DFT results

compound  space group  system  theory  result  experiment
GaTiSc2O  P4/mmm, tetragonal  -  LDA+U+SOC  density of states N(E) averaged over approximately E_F ± 0.2 eV 0.589 states/eV per atom; largest on-site spin moment 0.689 μB; maximum absolute site-resolved orbital moment m_orb 0.039 μB  -
Ca2PI  R-3m, rhombohedral  -  PET-OMAD-S (machine-learned potential)  mean atomic volume 28.5 Å^3/atom  volume = 29.75 Å³/atom (diffraction)
SrClI  P4/nmm, tetragonal  -  LDA  mean atomic volume 29.1 Å^3/atom  -
CdHe2HfF6  Fm-3m  on the lattice of CdHe2TiF6  HSE  computed E_g 8.92 eV  -
NbScC2  R-3m, rhombohedral  -  r²SCAN  mean atomic volume 11.8 Å^3/atom  -
ScLuCsF7  Amm2, orthorhombic  -  r²SCAN  mean atomic volume 15.9 Å^3/atom  -
AuRbS2  P4/mbm, tetragonal  -  PET-MAD-S 1.6+D3(BJ) (machine-learned potential)  C44 13.98 GPa; ν_H 0.273; polycrystalline P-wave velocity 3.114 km/s; aggregate shear-wave velocity V_S 1.740 km/s; Debye temperature from elastic constants 194.8 K  -
Zn2Si  Fm-3m, cubic  -  vdW-DF3-opt1  softest optical mode frequency at q = 0 (negative if unstable) 134.6 cm-1  -